Simulation summary

formula; space group; experiment; method; remark; result
barium vanadium nitride Ba₂VN₃; Cmce; -; r²SCAN; -; "lattice thermal conductivity along the a axis at 300 K from the Boltzmann transport equation with r2SCAN 2.94 W/(m K); κph(300 K) parallel to b from the Peierls–Boltzmann equation at the r²SCAN level 1.39 W/(m K); c-axis phonon thermal conductivity κph at T = 300 K (Boltzmann transport equation, r²SCAN meta-GGA) 1.82 W/(m K); Λ50 at 300 K (phonon BTE, r2SCAN) 9.9 nm; κL (avg., isotopically pure, 300 K, r2SCAN-BTE) 2.06 W/(m K); four-phonon scattering rate of heat-carrying phonons normalized to their total rate at 300 K (Boltzmann equation, r2SCAN functional) 14.1 %"
AgMg2InS4; Cm; -; r2SCAN+rVV10; -; "lattice thermal conductivity along the a axis at 300 K from the Boltzmann transport equation with r2SCAN 1.06 W/(m K); κph(300 K) parallel to b from the Peierls–Boltzmann equation at the r²SCAN level 2.36 W/(m K); c-axis phonon thermal conductivity κph at T = 300 K (Boltzmann transport equation, r²SCAN meta-GGA) 1.52 W/(m K); Λ50 at 300 K (phonon BTE, r2SCAN) 5.5 nm; κL (avg., isotopically pure, 300 K, r2SCAN-BTE) 1.63 W/(m K); four-phonon scattering rate of heat-carrying phonons normalized to their total rate at 300 K (Boltzmann equation, r2SCAN functional) 27.9 %"
yttrium indium oxide Y₃In₅O₁₂; Ia3̄d; -; r²SCAN; -; "lattice thermal conductivity along the a axis at 300 K from the Boltzmann transport equation with r2SCAN 2.03 W/(m K); κph(300 K) parallel to b from the Peierls–Boltzmann equation at the r²SCAN level 2.03 W/(m K); c-axis phonon thermal conductivity κph at T = 300 K (Boltzmann transport equation, r²SCAN meta-GGA) 2.03 W/(m K); Λ50 at 300 K (phonon BTE, r2SCAN) 35.6 nm; four-phonon scattering rate of heat-carrying phonons normalized to their total rate at 300 K (Boltzmann equation, r2SCAN functional) 4.6 %; largest principal value of the r2SCAN BTE lattice thermal conductivity tensor at 300 K 2.03 W/(m K)"
scandium hafnium oxide Sc₄Hf₃O₁₂; P1̄; -; r²SCAN; -; "lattice thermal conductivity along the a axis at 300 K from the Boltzmann transport equation with r2SCAN 3.12 W/(m K); κph(300 K) parallel to b from the Peierls–Boltzmann equation at the r²SCAN level 2.50 W/(m K); c-axis phonon thermal conductivity κph at T = 300 K (Boltzmann transport equation, r²SCAN meta-GGA) 2.85 W/(m K); Λ50 at 300 K (phonon BTE, r2SCAN) 36.1 nm; κL (avg., isotopically pure, 300 K, r2SCAN-BTE) 2.87 W/(m K); four-phonon scattering rate of heat-carrying phonons normalized to their total rate at 300 K (Boltzmann equation, r2SCAN functional) 17.0 %"
ordered Mg₀.₂₅Zn₀.₇₅Te; I4̄2m; -; r²SCAN; -; "lattice thermal conductivity along the a axis at 300 K from the Boltzmann transport equation with r2SCAN 12.77 W/(m K); κph(300 K) parallel to b from the Peierls–Boltzmann equation at the r²SCAN level 12.77 W/(m K); c-axis phonon thermal conductivity κph at T = 300 K (Boltzmann transport equation, r²SCAN meta-GGA) 12.04 W/(m K); Λ50 at 300 K (phonon BTE, r2SCAN) 400.6 nm; κL (avg., isotopically pure, 300 K, r2SCAN-BTE) 12.88 W/(m K); four-phonon scattering rate of heat-carrying phonons normalized to their total rate at 300 K (Boltzmann equation, r2SCAN functional) 18.7 %"
chalcopyrite-type zinc tin diphosphide; -; thermal conductivity = 4.2 W/(m K) (polycrystal, 300 K, flash thermal diffusivity); r2SCAN+rVV10; -; "lattice thermal conductivity along the a axis at 300 K from the Boltzmann transport equation with r2SCAN 39.90 W/(m K); κph(300 K) parallel to b from the Peierls–Boltzmann equation at the r²SCAN level 39.90 W/(m K); c-axis phonon thermal conductivity κph at T = 300 K (Boltzmann transport equation, r²SCAN meta-GGA) 41.15 W/(m K); Λ50 at 300 K (phonon BTE, r2SCAN) 437.3 nm; κL (avg., isotopically pure, 300 K, r2SCAN-BTE) 46.45 W/(m K); four-phonon scattering rate of heat-carrying phonons normalized to their total rate at 300 K (Boltzmann equation, r2SCAN functional) 15.9 %"
KY(SeO₃)₂; Pnma; -; r²SCAN; -; "lattice thermal conductivity along the a axis at 300 K from the Boltzmann transport equation with r2SCAN 0.75 W/(m K); κph(300 K) parallel to b from the Peierls–Boltzmann equation at the r²SCAN level 1.65 W/(m K); c-axis phonon thermal conductivity κph at T = 300 K (Boltzmann transport equation, r²SCAN meta-GGA) 0.87 W/(m K); Λ50 at 300 K (phonon BTE, r2SCAN) 7.6 nm; κL (avg., isotopically pure, 300 K, r2SCAN-BTE) 1.09 W/(m K); four-phonon scattering rate of heat-carrying phonons normalized to their total rate at 300 K (Boltzmann equation, r2SCAN functional) 25.3 %"
silver magnesium indium sulfide AgMgInS₃; Cm; -; r2SCAN+rVV10; -; "lattice thermal conductivity along the a axis at 300 K from the Boltzmann transport equation with r2SCAN 1.44 W/(m K); κph(300 K) parallel to b from the Peierls–Boltzmann equation at the r²SCAN level 2.43 W/(m K); c-axis phonon thermal conductivity κph at T = 300 K (Boltzmann transport equation, r²SCAN meta-GGA) 1.23 W/(m K); Λ50 at 300 K (phonon BTE, r2SCAN) 16.1 nm; κL (avg., isotopically pure, 300 K, r2SCAN-BTE) 1.68 W/(m K); four-phonon scattering rate of heat-carrying phonons normalized to their total rate at 300 K (Boltzmann equation, r2SCAN functional) 34.6 %"
clinopyroxene MgGeO3; C2/c; -; r²SCAN; -; "lattice thermal conductivity along the a axis at 300 K from the Boltzmann transport equation with r2SCAN 10.78 W/(m K); κph(300 K) parallel to b from the Peierls–Boltzmann equation at the r²SCAN level 9.86 W/(m K); c-axis phonon thermal conductivity κph at T = 300 K (Boltzmann transport equation, r²SCAN meta-GGA) 16.55 W/(m K); Λ50 at 300 K (phonon BTE, r2SCAN) 76.2 nm; κL (avg., isotopically pure, 300 K, r2SCAN-BTE) 13.07 W/(m K); four-phonon scattering rate of heat-carrying phonons normalized to their total rate at 300 K (Boltzmann equation, r2SCAN functional) 3.0 %"
Si₂BAs; I4̄2d; -; r²SCAN; -; "lattice thermal conductivity along the a axis at 300 K from the Boltzmann transport equation with r2SCAN 89.42 W/(m K); κph(300 K) parallel to b from the Peierls–Boltzmann equation at the r²SCAN level 89.42 W/(m K); c-axis phonon thermal conductivity κph at T = 300 K (Boltzmann transport equation, r²SCAN meta-GGA) 87.32 W/(m K); Λ50 at 300 K (phonon BTE, r2SCAN) 417.0 nm; κL (avg., isotopically pure, 300 K, r2SCAN-BTE) 90.98 W/(m K); four-phonon scattering rate of heat-carrying phonons normalized to their total rate at 300 K (Boltzmann equation, r2SCAN functional) 4.6 %"
NaSi₂N₃; Cmc2₁; -; r²SCAN; -; "lattice thermal conductivity along the a axis at 300 K from the Boltzmann transport equation with r2SCAN 34.16 W/(m K); κph(300 K) parallel to b from the Peierls–Boltzmann equation at the r²SCAN level 39.92 W/(m K); c-axis phonon thermal conductivity κph at T = 300 K (Boltzmann transport equation, r²SCAN meta-GGA) 42.20 W/(m K); Λ50 at 300 K (phonon BTE, r2SCAN) 189.7 nm; κL (avg., isotopically pure, 300 K, r2SCAN-BTE) 38.97 W/(m K); four-phonon scattering rate of heat-carrying phonons normalized to their total rate at 300 K (Boltzmann equation, r2SCAN functional) 5.0 %"
tricalcium tellurate; R3̄; -; r²SCAN; -; "lattice thermal conductivity along the a axis at 300 K from the Boltzmann transport equation with r2SCAN 9.16 W/(m K); κph(300 K) parallel to b from the Peierls–Boltzmann equation at the r²SCAN level 9.16 W/(m K); c-axis phonon thermal conductivity κph at T = 300 K (Boltzmann transport equation, r²SCAN meta-GGA) 8.47 W/(m K); Λ50 at 300 K (phonon BTE, r2SCAN) 61.3 nm; κL (avg., isotopically pure, 300 K, r2SCAN-BTE) 9.01 W/(m K); four-phonon scattering rate of heat-carrying phonons normalized to their total rate at 300 K (Boltzmann equation, r2SCAN functional) 2.8 %"
ordered In₀.₇₅Al₀.₂₅Bi; P4̄3m; -; r²SCAN; "without scattering by electrons; metallic, and in good metals electrons carry most of the heat; the lattice part leaves out scattering by electrons, so may be too high"; "lattice thermal conductivity along the a axis at 300 K from the Boltzmann transport equation with r2SCAN 5.81 W/(m K); κph(300 K) parallel to b from the Peierls–Boltzmann equation at the r²SCAN level 5.81 W/(m K); c-axis phonon thermal conductivity κph at T = 300 K (Boltzmann transport equation, r²SCAN meta-GGA) 5.81 W/(m K); κL (avg., isotopically pure, 300 K, r2SCAN-BTE) 5.81 W/(m K); largest principal value of the r2SCAN BTE lattice thermal conductivity tensor at 300 K 5.81 W/(m K)"
CaGaO(BO₃); Ccc2; -; r²SCAN; -; "lattice thermal conductivity along the a axis at 300 K from the Boltzmann transport equation with r2SCAN 3.31 W/(m K); κph(300 K) parallel to b from the Peierls–Boltzmann equation at the r²SCAN level 3.00 W/(m K); c-axis phonon thermal conductivity κph at T = 300 K (Boltzmann transport equation, r²SCAN meta-GGA) 4.07 W/(m K); Λ50 at 300 K (phonon BTE, r2SCAN) 40.8 nm; κL (avg., isotopically pure, 300 K, r2SCAN-BTE) 3.48 W/(m K); four-phonon scattering rate of heat-carrying phonons normalized to their total rate at 300 K (Boltzmann equation, r2SCAN functional) 16.2 %"
magnesium indium selenide Mg₃In₂Se₆; R3; -; r2SCAN+rVV10; -; "lattice thermal conductivity along the a axis at 300 K from the Boltzmann transport equation with r2SCAN 3.21 W/(m K); κph(300 K) parallel to b from the Peierls–Boltzmann equation at the r²SCAN level 3.21 W/(m K); c-axis phonon thermal conductivity κph at T = 300 K (Boltzmann transport equation, r²SCAN meta-GGA) 3.88 W/(m K); Λ50 at 300 K (phonon BTE, r2SCAN) 80.7 nm; κL (avg., isotopically pure, 300 K, r2SCAN-BTE) 3.48 W/(m K); four-phonon scattering rate of heat-carrying phonons normalized to their total rate at 300 K (Boltzmann equation, r2SCAN functional) 9.0 %"
ordered Mg₀.₂₅Zn₀.₇₅Se; P4̄3m; -; r²SCAN; -; "lattice thermal conductivity along the a axis at 300 K from the Boltzmann transport equation with r2SCAN 13.22 W/(m K); κph(300 K) parallel to b from the Peierls–Boltzmann equation at the r²SCAN level 13.22 W/(m K); c-axis phonon thermal conductivity κph at T = 300 K (Boltzmann transport equation, r²SCAN meta-GGA) 13.22 W/(m K); Λ50 at 300 K (phonon BTE, r2SCAN) 108.0 nm; κL (avg., isotopically pure, 300 K, r2SCAN-BTE) 13.94 W/(m K); four-phonon scattering rate of heat-carrying phonons normalized to their total rate at 300 K (Boltzmann equation, r2SCAN functional) 15.7 %"
BaLaSmCuO₅; Cmmm; -; r2SCAN+rVV10; without scattering by spins; "lattice thermal conductivity along the a axis at 300 K from the Boltzmann transport equation with r2SCAN 3.49 W/(m K); κph(300 K) parallel to b from the Peierls–Boltzmann equation at the r²SCAN level 3.22 W/(m K); c-axis phonon thermal conductivity κph at T = 300 K (Boltzmann transport equation, r²SCAN meta-GGA) 4.02 W/(m K); κL (avg., isotopically pure, 300 K, r2SCAN-BTE) 3.60 W/(m K); largest principal value of the r2SCAN BTE lattice thermal conductivity tensor at 300 K 4.02 W/(m K)"
zirconium molybdenum nitride Zr₃MoN₆; Cmc2₁; -; r²SCAN; -; "lattice thermal conductivity along the a axis at 300 K from the Boltzmann transport equation with r2SCAN 7.51 W/(m K); κph(300 K) parallel to b from the Peierls–Boltzmann equation at the r²SCAN level 5.02 W/(m K); c-axis phonon thermal conductivity κph at T = 300 K (Boltzmann transport equation, r²SCAN meta-GGA) 7.83 W/(m K); Λ50 at 300 K (phonon BTE, r2SCAN) 42.8 nm; κL (avg., isotopically pure, 300 K, r2SCAN-BTE) 6.86 W/(m K); four-phonon scattering rate of heat-carrying phonons normalized to their total rate at 300 K (Boltzmann equation, r2SCAN functional) 3.2 %"
barium aluminum nitride Ba₃Al₂N₄; Pnna; -; r²SCAN; -; "lattice thermal conductivity along the a axis at 300 K from the Boltzmann transport equation with r2SCAN 1.77 W/(m K); κph(300 K) parallel to b from the Peierls–Boltzmann equation at the r²SCAN level 5.53 W/(m K); c-axis phonon thermal conductivity κph at T = 300 K (Boltzmann transport equation, r²SCAN meta-GGA) 1.69 W/(m K); Λ50 at 300 K (phonon BTE, r2SCAN) 6.0 nm; κL (avg., isotopically pure, 300 K, r2SCAN-BTE) 3.05 W/(m K); four-phonon scattering rate of heat-carrying phonons normalized to their total rate at 300 K (Boltzmann equation, r2SCAN functional) 6.3 %"
ordered W₀.₇₅Mo₀.₂₅Se₂; P6̄m2; -; r2SCAN+rVV10; -; "lattice thermal conductivity along the a axis at 300 K from the Boltzmann transport equation with r2SCAN 53.93 W/(m K); κph(300 K) parallel to b from the Peierls–Boltzmann equation at the r²SCAN level 53.93 W/(m K); c-axis phonon thermal conductivity κph at T = 300 K (Boltzmann transport equation, r²SCAN meta-GGA) 1.40 W/(m K); Λ50 at 300 K (phonon BTE, r2SCAN) 141.2 nm; κL (avg., isotopically pure, 300 K, r2SCAN-BTE) 39.53 W/(m K); four-phonon scattering rate of heat-carrying phonons normalized to their total rate at 300 K (Boltzmann equation, r2SCAN functional) 2.1 %"
Cu₂CdSnSeS₃; Cm; -; r2SCAN+rVV10; -; "lattice thermal conductivity along the a axis at 300 K from the Boltzmann transport equation with r2SCAN 5.83 W/(m K); κph(300 K) parallel to b from the Peierls–Boltzmann equation at the r²SCAN level 5.08 W/(m K); c-axis phonon thermal conductivity κph at T = 300 K (Boltzmann transport equation, r²SCAN meta-GGA) 4.94 W/(m K); Λ50 at 300 K (phonon BTE, r2SCAN) 150.2 nm; κL (avg., isotopically pure, 300 K, r2SCAN-BTE) 5.23 W/(m K); four-phonon scattering rate of heat-carrying phonons normalized to their total rate at 300 K (Boltzmann equation, r2SCAN functional) 19.2 %"
CaAlSiH; P3m1; -; r²SCAN; -; "lattice thermal conductivity along the a axis at 300 K from the Boltzmann transport equation with r2SCAN 9.30 W/(m K); κph(300 K) parallel to b from the Peierls–Boltzmann equation at the r²SCAN level 9.30 W/(m K); c-axis phonon thermal conductivity κph at T = 300 K (Boltzmann transport equation, r²SCAN meta-GGA) 6.58 W/(m K); Λ50 at 300 K (phonon BTE, r2SCAN) 22.3 nm; κL (avg., isotopically pure, 300 K, r2SCAN-BTE) 8.66 W/(m K); four-phonon scattering rate of heat-carrying phonons normalized to their total rate at 300 K (Boltzmann equation, r2SCAN functional) 15.0 %"
ScSbSe3; P21/m; -; r2SCAN+D4; -; "lattice thermal conductivity along the a axis at 300 K from the Boltzmann transport equation with r2SCAN 4.32 W/(m K); κph(300 K) parallel to b from the Peierls–Boltzmann equation at the r²SCAN level 6.32 W/(m K); c-axis phonon thermal conductivity κph at T = 300 K (Boltzmann transport equation, r²SCAN meta-GGA) 0.90 W/(m K); four-phonon scattering rate of heat-carrying phonons normalized to their total rate at 300 K (Boltzmann equation, r2SCAN functional) 4.5 %; Λ50 at 300 K (phonon BTE, r2SCAN) 59.0 nm; κL (avg., isotopically pure, 300 K, r2SCAN-BTE) 3.89 W/(m K)"
Hg₂GeSe₄; I4̄; -; r2SCAN+rVV10; -; "lattice thermal conductivity along the a axis at 300 K from the Boltzmann transport equation with r2SCAN 1.19 W/(m K); κph(300 K) parallel to b from the Peierls–Boltzmann equation at the r²SCAN level 1.19 W/(m K); c-axis phonon thermal conductivity κph at T = 300 K (Boltzmann transport equation, r²SCAN meta-GGA) 0.88 W/(m K); Λ50 at 300 K (phonon BTE, r2SCAN) 59.2 nm; κL (avg., isotopically pure, 300 K, r2SCAN-BTE) 1.10 W/(m K); four-phonon scattering rate of heat-carrying phonons normalized to their total rate at 300 K (Boltzmann equation, r2SCAN functional) 18.5 %"